Calculated properties

Formula	Symmetry	Case	observed	Method	Remark	Result
ordered InSe0.625S0.375	Pm, #6	-	-	DFT (LDA)	doubtful: it includes the strain energy of another functional's geometry	formation energy -0.55 eV/atom
Hf2GaAl	Cmmm	+1% biaxial strain in the (010) plane	-	DFT-PBE	-	longest distance from Ga to its first shell of neighbours 3.044 Å; strain normal to the (010) plane -1.111 %
antiperovskite Sc3InN	-	-	-	revTPSS	-	density of states within about 0.2 eV of the Fermi level 0.442 states/eV per atom
ordered MoS0.25Se1.75	P3m1, #156	(0001)-plane biaxial strain: +0.8%	-	PBE+D3(BJ)	-	volume 19.7 Å³/atom
HfSiGeO6	P2	-	-	DFT (LDA)	-	electron effective mass 0.61 m_e
Be1 O4 S1	I-4, #82	-	-	rSCAN	-	theoretical band gap 7.87 eV
Au1 Gd1 Sb2	P4/nmm, #129	-	-	MACE-MPA-0 (machine-learned potential)	-	lowest optical phonon at the zone centre (negative if imaginary) 46.71 cm⁻¹
Ba1 O6 Sc2 Sn1	P4/mmm, #123	-	-	MACE-MPA-0 (machine-learned potential)	-	volume 14.1 Å³/atom
Ge1 Si4 Sn1	P-1, #2	-1% uniaxial strain parallel to [010]	-	DFT-r2SCAN	-	theoretical smallest direct gap 1.080 eV
ordered CsCaCl1.5Br1.5	Pmm2, #25	-	-	MS2	doubtful	hole mass (harmonic mean over directions) 1.522 m_e
Al1 B3 N4	Imm2, #44	at a pressure of 1.5 GPa	-	GFN1-xTB (tight binding)	-	electron effective mass 1.28 m_e
ordered In0.5Ga0.25Al0.25N	P3m1, #156	at a pressure of 12 GPa	-	GW (G0W0@PBE)	-	theoretical smallest direct gap 1.463 eV
Nb3 Te4	P63/m, #176	(0001)-plane biaxial strain: +1.5%	unstrained Nb3 Te4 (P63/m): a = 10.671, c = 3.647 Å	DFT-PBE	-	lattice constant a 10.95 Å; lattice constant c 3.597 Å; density 7.013 g/cm³; mean distance to the nearest neighbour 2.803 Å; shortest distance from Te to its first shell of neighbours 2.784 Å; longest distance from Te to its first shell of neighbours 3.032 Å
cubic PbZrO3	Pm-3m, #221	at a pressure of 8 GPa	PbZrO3 (Pbam) at ambient pressure: volume = 14.27 Å³/atom (100 K, diffraction)	CHGNet 0.3.0 (machine-learned potential)	-	volume 14.3 Å³/atom
AsTaF8	Cmmm	-	-	PBE+D3(BJ)	-	longest distance from Ta to its first shell of neighbours 1.955 Å
Pt1 Si1	Pm-3m, #221	-	-	DFT-r2SCAN	-	density of states within about 0.2 eV of the Fermi level 0.288 states/eV per atom; mean Fermi velocity 10.87 10⁵ m/s